Lattice constant a: calculated and measured

AuBe (P213). Calculations give 4.687 Å with r²SCAN and 4.658 Å with PBEsol. Experiment gives 4.669 Å (300 K, synchrotron powder XRD), 4.659 Å (B20 (FeSi type), 300 K, powder X-ray diffraction), 4.67 Å (β, FeSi type (B20)) and 4.668 Å (cubic FeSi-type B20, 300 K, powder X-ray diffraction).

SrCuF4 (I4/mcm). Calculations give 5.659 Å with r²SCAN. Experiment gives 5.643 Å (KBrF4 type).

sulvanite-type Cu3NbTe4 (P-43m). Calculations give 5.998 Å with r²SCAN. Measurements give 5.923 Å (powder) and 5.922 Å (powder, X-ray diffraction).

CsBi2 (Fd-3m). Calculations give 9.621 Å with PBEsol. Experiment gives 9.76 Å (C15 Cu2Mg type) and 9.746 Å (C15).

CaPt5 (P6/mmm). Calculations give 5.358 Å with r²SCAN, 5.385 Å with PBE and 5.313 Å with PBEsol. Measurements give 5.322 Å (Cu5Ca type).

Zr2Co2In (P4/mbm). Calculations give 7.207 Å with PBE and 7.094 Å with PBEsol. Experiment gives 7.205 Å (powder, X-ray diffraction).

Cs2NaVF6 (R-3m). Calculations give 6.225 Å with PBEsol and 6.261 Å with r²SCAN. Experiment gives 6.24 Å (Cs2NaCrF6 type, powder diffraction) and 6.267 Å (12L elpasolite, Cs2NaCrF6 type).

PrOBr (P4/nmm). Calculations give 3.976 Å with PBE and 3.932 Å with PBEsol. Measurements give 4.071 Å and 4.067 Å (293 K, diffraction).

NaCl-type AmAs. Calculations give 5.812 Å with PBEsol. Measurements give 5.876 Å (NaCl type) and 5.874 Å (NaCl type).

Ti6BSi2 (P-62m). Calculations give 6.774 Å with r²SCAN, 6.788 Å with PBE and 6.727 Å with PBEsol. Measurements give 6.801 Å (diffraction).

YCo2Ge2 (I4/mmm). Calculations give 3.902 Å with PBEsol and 3.923 Å with r²SCAN. Measurements give 3.97 Å (ThCr2Si2-type tetragonal, 300 K, powder x-ray diffraction).

rhombohedral NdOF (R-3m). Calculations give 3.911 Å with PBEsol. In the lab it is 3.953 Å (rhombohedral, hexagonal axes), 3.955 Å (powder X-ray diffraction) and 3.95 Å (diffraction).

ilmenite FeTiO3 (R-3). Calculations give 5.084 Å with PBE, 5.077 Å with PBE0, 5.024 Å with PBEsol, 5.084 Å with r²SCAN, 5.077 Å with HSE06, 5.037 Å with vdW-DF-cx, 4.966 Å with LDA and 5.048 Å with vdW-DF3-opt2. Measurements give 5.09 Å (ilmenite).

K4HgAs2 (R-3m). Calculations give 5.713 Å with PBEsol. Experiment gives 5.763 Å (diffraction).

ZrIn3 (I4/mmm). Calculations give 4.255 Å with r²SCAN. Experiment gives 4.3 Å (ZrAl3 type (DO23), room-temperature form), 4.238 Å and 4.248 Å (powder X-ray diffraction).

ScTaN2 (P63/mmc). Calculations give 3.064 Å with r²SCAN, 3.048 Å with PBEsol and 3.072 Å with PBE. In the lab it is 3.053 Å (ScMN2-type (inverse MAX phase), powder X-ray diffraction).